First-principles data

hybrid DFT (HSE06) run on orthorhombic Be4BCl3F8 [Amm2, No. 38] finished: calculated band-gap energy = 6.1 eV
r2SCAN+rVV10 run on delta-tantalum mononitride [Fm-3m, No. 225] finished: ρ = 15.34 g/cm³, cohesive energy of the solid = 7.62 eV atom⁻¹, density of states at the Fermi level = 0.361 per eV per atom [observed: density 15.6 g/cm³ (δ, fcc); TaN (hexagonal, P-62m): cohesive energy 7.8 eV per atom (atomization enthalpy at 298 K, thermochemical cycle)]
r2SCAN+rVV10 run on orthorhombic lithium orthovanadate (Li3VO4) [Pmn21, No. 31] finished: atomic volume = 10 A^3/atom [observed: volume 10.65 Å³/atom (diffraction)]
r2SCAN+rVV10 run on cubic Ba2PdHfO6 [Fm-3m, No. 225], neutral O monovacancy (V_O), under oxygen-rich conditions finished: E_f = 2.9 eV
DFT (r2SCAN) run on cubic titanium(IV) carbonate (Ti(CO3)2) [Pa-3, No. 205] finished: ΔE_f = -2.0 eV atom⁻¹
DFT (r2SCAN) run on orthorhombic lanthanum rhodate (LaRhO3) [Pnma, No. 62] finished: ρ = 7.68 g/cm³, energy above the lowest-energy combination of other phases = -70 meV atom⁻¹, cohesive energy of the solid = 5.97 eV atom⁻¹ [observed: density 7.866 g/cm³ (perovskite, from unit-cell volume)]
DFT (r2SCAN) run on orthorhombic TiSiS [Pnma, No. 62] finished: calculated band-gap energy = 0.0 eV
r2SCAN+rVV10 run on triclinic CH3NH3TlGe2Cl5F [P1, No. 1] finished: compression modulus = 13 GPa